First-principles data

Calculations on fluorite-type Al2Cu (space group Fm-3m, #225) (pressurized to 5 GPa) with PET-OMat-S (machine-learned potential) yield a volume of 15.3 Å³ per atom. Experiment gives Al2Cu (I4/mcm) at ambient pressure a volume of 14.96 Å³/atom (diffraction).
With SevenNet-l3i5 (machine-learned potential), we obtain for CaBe2CS (space group P3m1, #156) (+3.6% (0001) biaxial strain) an energy relative to the unstrained cell of 21.29 meV/atom and a mean in-plane stress, positive in tension of 6.742 GPa.
With PBE, we obtain for V3WC4 (space group Pm-3m, #221) a density of states within about 0.2 eV of the Fermi level of 0.562 states/eV per atom.
Calculations on corundum-type In2O3 (space group R-3c) (+3.6% biaxial strain in the (0001) plane) with PBEsol yield a volume of 13.5 Å³ per atom. Measurements on unstrained In2O3 (R-3c) find a volume of 12.61 Å³/atom (diffraction).
With PET-OMat-S+D3(BJ) (machine-learned potential), we obtain for Ga2AlN3 (space group P3m1) (P3m1 order with 17% unlike pairs) an energy of formation of -0.92 eV per atom.
With PBEsol, we obtain for Pb2MgH6 (space group I4/mmm, #139) (remark: doubtful) a lattice constant c of 12.44 Å and a mean distance from the Mg site to its 2 nearest neighbours of 1.884 Å.
With WC, we obtain for ScCoO3 (space group P4mm, #99) (pressurized to 3 GPa) (remark: doubtful) a spin polarisation near the Fermi level of -47.43 %.
Calculations on ZnGeO3 (space group R3m) with PBE+D3(BJ) yield a volume of 11.9 Å³ per atom.